Calculated properties

According to DFT (LDA), YTaN<sub>2</sub>O (P3<sub>2</sub>21, no. 154) has a calculated smallest direct gap of 1.664 eV. In the lab, YTaN2O (alloy, Pnma) shows a band gap of 2.1 eV (diffuse reflectance). At the rVV10 level, C<sub>16</sub>H<sub>11</sub>BrO (P2<sub>1</sub>/c, no. 14) shows a calculated smallest direct gap of 1.843 eV. According to DFT-PBEsol, cubic cesium silver bismuth bromide (+3% biaxial strain in the (111) plane, other dimensions held) has a calculated smallest direct gap of 2.156 eV. In the lab, Cs2AgBiBr6 (Fm-3m) shows a smallest direct gap of 2.5 eV (film, optical absorption). According to DFT-HSE06, Yb<sub>4</sub>Sb<sub>2</sub>O (I4/mmm, no. 139) (remark: 4f levels left out) has a calculated smallest direct gap of 1.363 eV. At the rVV10 level, C<sub>28</sub>H<sub>32</sub>ZnO<sub>9</sub> (C2, no. 5) (on the lattice of C28H32CdO9) shows a calculated smallest direct gap of 2.731 eV. According to r2SCANh, C<sub>10</sub>H<sub>6</sub>S<sub>2</sub> (P-1, no. 2) (at 1.5 GPa) has a calculated smallest direct gap of 3.148 eV. According to GW (G0W0 from HSE06), Ga<sub>4</sub>Al<sub>3</sub>NAs<sub>6</sub> (R3m, no. 160) has a calculated smallest direct gap of 0.639 eV. According to DFT (LDA), silver thiogallate (P3m1, no. 156) has a calculated smallest direct gap of 0.900 eV. In experiments on AgGaS2 (I-42d), the band gap is 2.73 eV. At the DFT (LDA) level, PoSe<sub>2</sub> (C2/m, no. 12) shows a calculated smallest direct gap of 0.546 eV. According to DFT-r2SCAN, ordered ZnS<sub>0.125</sub>Se<sub>0.875</sub> (P3m1, no. 156) has a calculated smallest direct gap of 1.928 eV. At the DFT-r2SCAN level, ordered Ge<sub>1.5</sub>Si<sub>1.5</sub>C (Pmm2, no. 25) (-2.4% uniaxial strain along [001]) (remark: doubtful: the gap is so narrow that the bands may be crossed or inverted) shows a calculated smallest direct gap of 0.065 eV. At the TASK level, Cd<sub>4</sub>SSe<sub>2</sub>Te (Amm2, no. 38) (at 4 GPa) shows a calculated smallest direct gap of 1.594 eV.